Calculated properties

r2SCAN+D3(BJ) run on Ga2AlAs3 in Cmc21 finished: calculated VBM–CBM gap = 1.40 eV
DFT (PBEsol) run on Li4IrAuIn2 in P-6m2 finished: atomic volume = 17.7 Å^3/atom
DFT (r2SCAN) run on ordered SrMgSi0.5Ge0.5 in #26 (remark: doubtful) finished: refractive index at a wavelength of 589 nm = 4.726
DFT (PBEsol) run on MgAl2Nb6C3 in #8, Cm ordered phase, 67% dissimilar pairs finished: density of states within about 0.4 eV of the Fermi energy = 0.388 states/eV per atom
mBEEF run on Mn2Rh3Sb in #164, ε_biax = -3% in the (0001) plane finished: magnetic moment per atom = 1.65 μB per atom
MACE-MPA-0 (machine-learned potential) run on Ca3Al3Si2TaO14 in P321 finished: lowest zone-center optical phonon frequency (negative if imaginary) = 66.37 cm⁻¹
HSE06+D3 run on SeS in P1 finished: me* = 0.81 mₑ
hybrid DFT (HSE06) run on La2RhIn4Pb2 in I4/mmm finished: calculated VBM–CBM gap = 0.00 eV
MS1 run on LaO2 in P42/mnm finished: atomic volume = 16.5 Å^3/atom
DFT (r2SCAN) run on CoNi2Se4 in #12, ε_biax = -0.5% in the (010) plane finished: maximum first-shell bond length around cobalt = 2.753 Å, strain perpendicular to the (010) plane = 0.439 %
vdW-DF run on NaLiZnO2 in #156, -1.2% strain applied along the [0001] axis finished: ΔE vs. the undeformed cell = 0.543 meV per atom, tension-positive uniaxial stress = -1.236 GPa
SevenNet-l3i5 (machine-learned potential) run on Pb7S2SeTe4 in #160 finished: atomic volume = 32.1 Å^3/atom
MACE-MPA-0 (machine-learned potential) run on ordered In0.5Ga0.5As in #156, lattice fixed to that of InGaP2 (remark: without LO-TO splitting) finished: highest optical phonon frequency at Γ = 277 cm⁻¹
DFT (r2SCAN) run on K2NiPbO4 in #10 finished: atomic volume = 14.0 Å^3/atom
DFT (r2SCAN) run on Cs2HgSe2 in C2/m, +2.4% biaxial strain in the (001) plane, other dimensions held finished: harmonic mean of the directional hole effective masses = 1.314 mₑ, ΔE vs. the undeformed cell = 3.975 meV per atom, mean in-plane stress (negative in compression) = 0.640 GPa
PET-OMAD-S (machine-learned potential) run on 8H-ZnS in #186, starting from the P63mc structure finished: atomic volume = 19.2 Å^3/atom; vs experiment: volume 19.71 Å³/atom (8-layer polytype, diffraction)
DFT (PBEsol) run on BiSbSeTe2 in #5, 2 GPa (remark: doubtful: the k-mesh, or the interpolation on it, may be too coarse) finished: unit cell dimension a = 10.17 Å, b = 7.682 Å, unit cell dimension c = 7.550 Å, D_calc = 7.866 g/cc, average nearest-neighbor distance = 2.850 Å, shortest center-to-vertex distance in the Te coordination polyhedron = 2.920 Å
DFT (PBEsol) run on Ba2HfOS3 in #71, ε_biax = +1% in the (001) plane finished: ΔE vs. the undeformed cell = 2.766 meV per atom, mean in-plane stress (negative in compression) = 1.915 GPa
r2SCAN+rVV10 run on RaSrCaFeO6 in #216 finished: E_form = -2.40 eV/atom
OFR2 run on CoPt3 in #59 finished: density of states within about 0.2 eV of the Fermi energy = 1.273 states/eV per atom, spin polarization near EF = -40.41 %, largest local spin magnetic moment μ_spin = 2.067 μB; vs experiment: CoPt3 (Cu3Au type, Pm-3m): ordered moment 1.64 μB (for Co, atomically ordered)
rev-vdW-DF2 run on PbCdTe2 in Amm2 finished: E_form = -0.23 eV/atom
CHGNet 0.3.0 (machine-learned potential) run on BaRu2SiP in #107, -3% strain applied along the [001] axis finished: ΔE vs. the undeformed cell = 2.145 meV per atom, tension-positive uniaxial stress = -1.127 GPa
DFT (r2SCAN) run on Pd6CuAuIn2 in P-1, -1.6% biaxial strain in the (001) plane finished: calculated VBM–CBM gap = 0.00 eV
SOGGA run on CrPd2 in #63 (remark: not the ground state) finished: density of states within about 0.2 eV of the Fermi energy = 1.432 states/eV per atom, spin polarization near EF = 57.70 %, largest local spin magnetic moment μ_spin = 2.940 μB
hybrid DFT (HSE06) run on La7YO12 in #6 finished: calculated minimum direct band gap = 4.079 eV, median energy of optical excitations = 9.760 eV
hybrid DFT (HSE06) run on KAu2P in #122 (remark: doubtful) finished: atomic volume = 31.7 Å^3/atom
DFT-LDA run on BaPdS2 in #63, biaxially strained by -3% in the (001) plane, cell otherwise fixed finished: calculated VBM–CBM gap = 0.39 eV
r2SCAN-L run on AuGeSb in #216 finished: power reflection coefficient at 589 nm = 68.93 %, refractive index at a wavelength of 589 nm = 2.838, k (589 nm) = 4.670, refractive index at a wavelength of 193 nm = 0.759, k (193 nm) = 2.232
PBEsol+D3(BJ) run on Na9PTe3 in #221 finished: E_form = -0.77 eV/atom
rVV10 run on CO2 in #136, 6 GPa (remark: without LO-TO splitting) finished: highest optical phonon frequency at Γ = 2321 cm⁻¹; vs experiment: CO2 (alpha-CO2 (cubic), Pa-3): highest zone-centre phonon 2344 cm⁻¹ (film, 65 K, infrared transmission spectroscopy)
DFT (PBEsol) run on Ga4AlN2As3 in R3m, +2% uniaxial strain along [1-100], other dimensions held finished: density of states within about 0.2 eV of the Fermi energy = 0.070 states/eV per atom, ΔE vs. the undeformed cell = 2.821 meV per atom, tension-positive uniaxial stress = 2.440 GPa
r2SCAN+D3(BJ) run on ordered SnTe0.25S1.75 in #156, ε_biax = -1.5% in the (0001) plane finished: lowest zone-center optical phonon frequency (negative if imaginary) = 70.88 cm⁻¹